Computed values

Compound & Symmetry & Case & experimental value & Theory & Remark & Result \\
\hline
niobium–technetium neutral-atom pair in isolation & - & lowest state found, head-on (180° c.m. scattering), c.m. energies & - & scalar-relativistic CCSD(T) & not checked against measurements & distance of closest approach (at 300 eV) 0.901 Å; distance of closest approach (at 1000 eV) 0.671 Å; distance of closest approach (at 3000 eV) 0.4755 Å \\
β-gallia & - & substitutional Ca impurity at the Ga site (Ca$_{\mathrm{Ga}}$), lowest-energy configuration for each charge state & - & HSE06 & not checked against measurements & relaxation volume (charge -1, Fermi level at the valence band top) 12.8 Å³; relaxation volume (charge -1, Fermi level at the conduction band bottom) 5.4 Å³; slope of the formation energy with tensile biaxial strain in the (001) plane (charge -1, Fermi level at the valence band top) -226 meV/%; slope of the formation energy with tensile strain under uniaxial stress along [100] (charge -1, Fermi level at the valence band top) -50 meV/% \\
polar orthorhombic (Pca21) ZrO2 with Mg on 3.12% of the cation sites and compensating vacancies on 1.56% of the O sites & - & stress-free, one quasi-random Zr31MgO63 cell, uniform polarization reversal with the polar and spacer layers swapping roles & - & LDA & the same calculation in r2SCAN+rVV10 missed its lab check; real films switch at far lower fields & intrinsic coercive field from the path's steepest slope (forward) 9.2 MV/cm; intrinsic coercive field from the path's steepest slope (backward) 7.1 MV/cm \\
one Al atom on free-standing monolayer 1H-MoTe2 with O in place of one Te of the upper face & - & - & - & RPBE on r²SCAN+rVV10 geometries & not checked against measurements & barrier to pass through the sheet from where it lands (from above) 2.27 eV; barrier to pass through the sheet from where it lands (from below) 1.45 eV \\
the gas-phase reaction SbH2(NHtBu) → SbH2 + NHtBu & - & - & - & a collision-limit estimate on PBE0-D3(BJ) & not checked against measurements & log10 of an upper bound on the high-pressure rate constant in s⁻¹ (200 °C) -5.7; log10 of an upper bound on the high-pressure rate constant in s⁻¹ (300 °C) -1.4; log10 of an upper bound on the high-pressure rate constant in s⁻¹ (400 °C) 1.6 \\
bare Co(0001) & - & ordered monolayer of the phosphonic acid C12H27O3P (R-PO(OH)2 → RPO3H* + ½ H2, R = dodecyl), 3.17 molecules per nm², 1 per cell & - & rev-vdW-DF2 & not checked against measurements & reaction energy per molecule (from the uncoated surface and the gas, negative if favourable) -2.58 eV; reaction energy per area (from the uncoated surface and the gas, negative if favourable) -8.2 eV/nm²; work function of the uncoated surface 5.22 eV \\
aqueous-phase [Cr(NH$_3$)$_2$(H$_2$O)$_4$]3+ & - & octahedral, S = 3/2 & - & ωB97M-V/SMD//B3LYP-D4 with no outer waters & - & Wiberg bond order from Cr to ammonia 0.44; lowest Wiberg bond order from Cr to water 0.31; highest Wiberg bond order from Cr to water 0.35 \\
C$_2$H$_4$* → CH$_2$CH* + H* on Ru/Si-terminated RuSi(110) with the CsCl structure & - & - & - & optB88-vdW//rev-vdW-DF2 & not checked against measurements & reaction energy (each species adsorbed separately) 0.39 eV \\
an adlayer of atomic I on Si-terminated ZrSi2(021) (axes c < a < b) & - & 0.92 nm² cell & - & harmonic free energies on rev-vdW-DF2 & not checked against measurements; rough, and ignores reactions; a lower bound, as no denser layer was counted & equilibrium coverage (200 °C, under 10 Pa of I2) 6.6 per nm²; equilibrium coverage (300 °C, under 10 Pa of I2) 6.6 per nm²; equilibrium coverage (400 °C, under 10 Pa of I2) 6.6 per nm² \\
clean α-Al$_2$O$_3$(0001) & - & C atom (in C2H5; bonded to 2 H and C, and to Al of the surface) of reacted GaEt3 (split into C4H10Ga (on Al and O) and C2H5 (on Al)), coverage = 0.73/nm2 & - & HSE06 ΔSCF on r²SCAN+rVV10 geometries & not checked against measurements; other products may be lower & core-level C 1s binding-energy shift (relative to C bonded to 2 H, C and Ga in gaseous GaEt3) -1.42 eV \\
gaseous Ti(C5Me5)(OMe)3 & - & name: trimethoxo(pentamethylcyclopentadienyl)titanium & - & r²SCAN-D4//ωB97X-D3(BJ) & not checked against measurements & vertical ionization energy 7.37 eV; adiabatic ionization energy 6.78 eV; adiabatic electron affinity 0.18 eV; anion vertical detachment energy 0.62 eV \\
clean RuAl(110) slab & - & surface Al atom (bonded to 6 Ru and 4 Al, and to Al of the adsorbate; 0.1 Å below the adsorbate-free surface's top heavy atom) beside intact adsorbed AlMeCl2, coverage = 1.00/nm2 & - & r²SCAN+rVV10 & at best metastable, as a reacted form is lower & shortest bond length Al-Ru 2.51 Å; longest bond length Al-Ru 2.61 Å; shortest bond length Al-Al 2.85 Å; longest bond length Al-Al 2.99 Å; bond length Al-Al (to the adsorbate) 2.73 Å \\
amorphous 4:1:1 indium-gallium-zinc oxide & - & In atom (bonded to 6 O at 2.06 to 2.33 Å) (the lower in coupling of 2 such), quenched sample no. 4, free of defects & - & LAK on r²SCAN geometries & such values missed their lab check, which had only other elements; a learned potential made the glass & quadrupole coupling C_Q of ¹¹⁵In -242 MHz \\
gaseous SnCl3(OSiMe3) & - & name: trichloro(trimethylsiloxo)tin & - & ωB97M-V//ωB97X-D3(BJ) & - & C 2p share of the orbital emptied by vertical ionization 52 %; O 2p share of the orbital emptied by vertical ionization 27 %; Si 3p share of the orbital emptied by vertical ionization 7 %; H 1s share of the orbital emptied by vertical ionization 5 %; root-mean-square radius of the orbital emptied by vertical ionization 2.0 Å \\
carbon–indium neutral-atom pair in isolation & - & sign convention: + for a positive In end, state: lowest found & - & scalar-relativistic r²SCAN & - & dipole moment (1 Å apart) 0.25 D; dipole moment (1.1 Å apart) 0.84 D; dipole moment (1.2 Å apart) 1.35 D; dipole moment (1.3 Å apart) 1.80 D; dipole moment (1.4 Å apart) 2.18 D; dipole moment (1.5 Å apart) 2.48 D \\
amorphous In-Zn oxide (In:Zn = 1:2) & - & In atom (bonded to 5 O and 1 H; to 6 O without the defect; 1.97 Å from the defect) at an O vacancy holding one H (charge -1; as H on metal; the missing O was bonded to 2 In and 2 Zn; nearest metals Zn at 1.9 Å, Zn at 2.0 Å, In at 2.2 Å, In at 2.4 Å and Zn at 3.3 Å) & - & HSE06 on r²SCAN geometries & such values missed their lab check, which had only other elements; a learned potential made the glass; it may ionize in a larger cell; metals trap two of the electrons, and in HSE06 such forms are almost never as stable as charge +1 & quadrupole coupling C_Q of ¹¹⁵In -41 MHz \\
amorphous Ga-Zn-O with Ga:Zn = 1:5 & - & H atom (of a hydroxyl; nearest O at 0.997 and 1.76 Å; its O has Zn at 1.92 Å (which has 4 O), Zn at 2.07 Å (4 O), Zn at 2.09 Å (4 O)) at interstitial H (charge +1; as a hydroxyl; nearest metals Zn at 2.3 Å, Zn at 2.4 Å, Zn at 2.5 Å, Zn at 2.7 Å and Zn at 3.0 Å) & - & HSE06 on r²SCAN geometries & such values missed their lab check, which had only other elements; a learned potential made the glass & quadrupole coupling C_Q of ²H 0.205 MHz; field-gradient asymmetry η 0.03 \\
m-Hf$_{0.5}$Zr$_{0.5}$O$_2$ (001) slab in vacuum (P21/c, 8 cation layers) & - & Hf and Zr alternating from plane to plane, clean and uncapped & - & r²SCAN+rVV10 & not checked against measurements & effective coordination number in cation layer 1 (counted from the face with the higher vacuum level) 4.9; effective coordination number in cation layer 2 (counted from the face with the higher vacuum level) 6.4; effective coordination number in cation layer 3 (counted from the face with the higher vacuum level) 6.6; effective coordination number in cation layer 4 (counted from the face with the higher vacuum level) 6.7; effective coordination number in cation layer 5 (counted from the face with the higher vacuum level) 6.7; effective coordination number in cation layer 6 (counted from the face with the higher vacuum level) 6.6 \\
the gas-phase reaction TeH(OMe) → TeH2 + HCHO & - & - & - & r²SCAN-D4//PBE0-D3(BJ) & not checked against measurements & reaction enthalpy at 298 K 29.3 kJ/mol \\
Mn substituting for Cu at the (211) twin boundary in θ-CuAl2 & - & 2.71 solute atoms per nm² & - & PBEsol & may include another fault beside the boundary; the functionals differ on the solute's moment & magnetic moment of the Mn solute 1.55 μB \\
β-Si$_3$N$_4$(0001) bearing 6.0 NH$_2$ groups and 6.0 NH groups per nm² & - & reaction N-Hf(NH2)(NMe2)2* + NH3 → N-Hf(NH2)2(NMe2)* + HNMe2 (co-reactant's ligand exchange; following N-H* + Hf(NMe2)4 → N-Hf(NMe2)3* + HNMe2 and then N-Hf(NMe2)3* + NH3 → N-Hf(NH2)(NMe2)2* + HNMe2; the grafted Hf is bonded to one NH and one NH2 of the surface), 1.50 nm² surface cell & - & ωB97M-V//r²SCAN+rVV10 & not checked against measurements & adsorption energy before reaction (negative if bound) -0.56 eV; reaction energy (from the separated reactants to the separated products) 0.36 eV; reaction energy (from the separated reactants to the separated products, at the best site found) 0.13 eV; reaction energy (from the separated reactants to the adsorbed products, before desorption) -0.17 eV; desorption energy of the gaseous product 0.53 eV \\
intermediate of the gas-phase ligand exchange Ru(CH3)Cp(CO)2 + AlH3 → RuH(CH3)(CO)2 + AlH2Cp & - & singlet spin state, old bonds retained alongside the new & - & ωB97M-V//ωB97X-D3(BJ) & not checked against measurements & enthalpy at 298 K relative to the separated reactants -67.5 kJ/mol \\
Mg3Ni2Ga & Fd-3m & - & a = 11.489 Å (293 K, diffraction) & r²SCAN & - & lattice constant a 11.413 Å \\
wurtzite ZnO & P63mc & Be on Zn's site, neutral, 1e20 defects/cm³, averaged over directions & - & PBEsol (partly with r²SCAN force constants) + T-matrix and Boltzmann transport & the same calculation in r2SCAN missed its lab check & reduction of the lattice thermal conductivity at 300 K 19 %; added thermal resistivity at 300 K 5.0 m K/kW \\